First-principles data

r²SCAN run on HfVMo (Imma), (211) surface finished: surface energy = 2.61 J/m²
HISS run on BaSrO₂ (R3̄m) finished: theoretical band gap by HISS = 4.65 eV, theoretical excess of the least direct gap over the band gap by HISS = 0.00 eV
r²SCAN+U run on Ba₂La₂Cu₂Ti₂O₁₁ (P4/mmm) finished: magnetic moment = 0.00 μB per atom
HSE06 with spin-orbit coupling run on CdBiP (C2) finished: theoretical band gap = 0.00 eV
HSE run on TlAgTe (Pnma) finished: volume = 28.7 Å³ per atom; vs experimental value: volume = 27.44 Å³/atom (diffraction)
r²SCAN run on LaPt₂Si₂ (I4/mmm) finished: bulk modulus = 137 GPa
r²SCAN run on V₃MoO₆ (R3) finished: density = 5.57 g/cm³, energy above competing phases = 35 meV/atom, cohesive energy = 6.10 eV/atom
r²SCAN run on ScTi₂N₂ (Immm) finished: density = 4.54 g/cm³, energy above competing phases = 49 meV/atom, cohesive energy = 6.29 eV/atom, states at Fermi level = 0.51 per eV per atom
r²SCAN+rVV10 run on Sn₃Se₄ (C2/m) finished: volume = 27.0 Å³ per atom
r²SCAN run on ErCr₄Al₈ (I4/mmm) finished: bulk modulus = 99 GPa
r²SCAN run on BaPdH₃ (P6₃/mmc) finished: volume = 14.4 Å³ per atom
r²SCAN run on Ni₂TaAl (211) (Fm3̄m), no spin finished: work function = 4.23 eV